YCo3 (R-3m)
functional: revTPSS
mean atomic volume: 14.0 A^3/atom
expt.: volume 14.77 Å³/atom (diffraction)

ZrNbMoN5 (P4mm)
functional: r²SCAN
calculated energy band gap: 0.00 eV

Y3Fe2Co4Si6 (C2/m)
functional: r²SCAN
modulus of elasticity in shear: 103 GPa
Young's modulus: 247 GPa

ZnReCl6 (P-31c)
functional: r²SCAN+rVV10
mean atomic volume: 23.2 A^3/atom

Mn2AlGe (I4/mmm)
functional: r²SCAN
modulus of elasticity in shear: 70 GPa
Young's modulus: 173 GPa

scandium phosphide (P63/mmc)
functional: r²SCAN+rVV10
density ρ: 3.32 g/cm^3
cohesive energy per atom: 5.53 eV atom⁻¹
D(EF): 0.109 per eV per atom
expt.: ScP (Fm-3m): density 3.28 g/cm³ (X-ray), cohesive energy 1062 kJ/mol (heats of formation)

Be23Si5N22 (Pm), (101) facet
functional: r²SCAN
remark: may be polar
surface energy: 2.17 J m-2

quadruple perovskite LaMn3Cr4O12
functional: r²SCAN
heat of formation: -2.52 eV atom⁻¹